Computed values

compound, space group, case, method, remark, result, experimental value
ScIn5, Fmmm, -, r2SCAN, -, net moment 0.00 μB/atom, -
BaCuCrS₃, "Cmcm, orthorhombic", -, r2SCAN, -, density 4.82 g/cm³; energy above competing phases 17 meV/atom; cohesive energy 4.36 eV/atom, -
LiV₄O₅, "C2/m, monoclinic", -, r2SCAN, -, density 5.18 g/cm³; energy above competing phases -5 meV/atom; cohesive energy 5.83 eV/atom; states at Fermi level 0.22 per eV per atom, -
CsNa₅As₂, "P3m1, trigonal", -, r²SCAN+rVV10, -, volume 29.9 Å³/atom, -
BiAsP₂Se₆, "P1, triclinic", -, vdW-DF-cx, -, net moment 0.00 μB/atom, -
TiMnBe, "Cmcm, orthorhombic", -, PBE, -, density 5.26 g/cm³; energy above competing phases -3 meV/atom; cohesive energy 4.54 eV/atom; states at Fermi level 0.69 per eV per atom, -
RbGeBr3, P213, -, r²SCAN+rVV10, -, volume 38.2 Å³/atom, RbGeBr3 (Pna21): volume = 34.80 Å³/atom (diffraction)
pyrochlore Y2Ti2O7, Fd-3m, compare: structure, LDA against the same structure, -, energy in LDA above the lower structure in its try's report 16 meV per atom, -
Ca2AgCdO4, C2/m, -, PBE0, -, volume 13.4 Å³/atom, -
TiFe3Co8Al4, Pm-3m, "double counting: fixed, kelvin: 1200", "PBEsol+DMFT at 1200 K with a fixed double counting, paramagnetic", -, paramagnet's gap by DMFT 0.0 eV; paramagnet's largest lasting local moment along one axis by DMFT 2.4 μB; largest instantaneous local moment along one axis by DMFT 2.69 μB, -
Cu₂OCl₂, "Fddd, orthorhombic", -, r2SCAN, -, volume 17.6 Å³/atom, "volume = 17.32 Å³/atom (293 K, diffraction)"
MgCuP, "P2₁3, cubic", spin-paired calculation, r2SCAN, -, volume 16.7 Å³/atom, -
Sr₂CoRh₃Si₄, "P4̄m2, tetragonal", -, r2SCAN, -, volume 17.7 Å³/atom, -
Fe₂MoO₆, "I4/mmm, tetragonal", -, PBE, -, largest atomic moment 3.13 μB; magnetisation 0.00 T; lead of parallel spins over the best other order -586.6 meV per magnetic atom, -
Cs₂CdTe₂, "Ibam, orthorhombic", -, r2SCAN, -, energy of formation -1.10 eV/atom, -
cubic perovskite KTaO₃, -, -, "G0W0 from r²SCAN, before the exciton", -, "calculated band gap by G0W0, before the exciton 3.90 eV", -
YCo₄Ga, "P6̄m2, hexagonal", -, r2SCAN, -, energy of formation -0.18 eV/atom, -
AuGaI4, I-4, -, HSE06, -, volume 42.2 Å³/atom, -
KNaCu₂O₄, "Pmmn, orthorhombic", -, r²SCAN+rVV10, -, shear modulus 21 GPa; Young's modulus 56 GPa, -
Li₂MnSiO₄, "Pm, monoclinic", -, r²SCAN+U, -, largest atomic moment 4.00 μB; magnetisation 0.00 T; lead of parallel spins over the best other order -71 meV per magnetic atom, -
NiAc₂O₄, "I4/mmm, tetragonal", -, r²SCAN+U, -, calculated band gap 2.16 eV, -
K₂Ti₆O₁₃, "C2/m, monoclinic", -, r²SCAN+rVV10, -, energy of formation -3.20 eV/atom, -
LaFe₂AsF₄, "C2/m, monoclinic", -, r²SCAN+U, -, net moment 0.00 μB/atom, -
Ni₂ScRuO₆, "R3, rhombohedral", -, r²SCAN+U, the magnetic order is undecided, largest atomic moment 1.62 μB; magnetisation 0.11 T, -
SrYCuH₆, "I4mm, tetragonal", -, r²SCANh, -, net moment 0.00 μB/atom, -
MgVS₂, "R3̄m, rhombohedral", -, r2SCAN, -, density 3.43 g/cm³; energy above competing phases 61 meV/atom; cohesive energy 4.51 eV/atom, -
Ba₂SrMoO₆, "Fm3̄m, cubic", -, r2SCAN, -, volume 15.9 Å³/atom, -
CsZnVF₆, "Imma, orthorhombic", -, r2SCAN, -, density 4.26 g/cm³; energy above competing phases -22 meV/atom; cohesive energy 4.42 eV/atom, -
AlSbOF4, Cc, -, r2SCAN, -, net moment 0.00 μB/atom, -
GaNbO₄, "P2/c, monoclinic", -, r2SCAN, -, volume 10.6 Å³/atom, GaNbO4 (C2): volume = 12.59 Å³/atom (diffraction)
Th2USb2As3, P4/nmm, -, r2SCAN, -, energy of formation -1.16 eV/atom, -
Ba₂Sr₂Cu₃FeO₈, "P4̄m2, tetragonal", -, r2SCAN, -, density 5.83 g/cm³; energy above competing phases 33 meV/atom; cohesive energy 4.93 eV/atom, -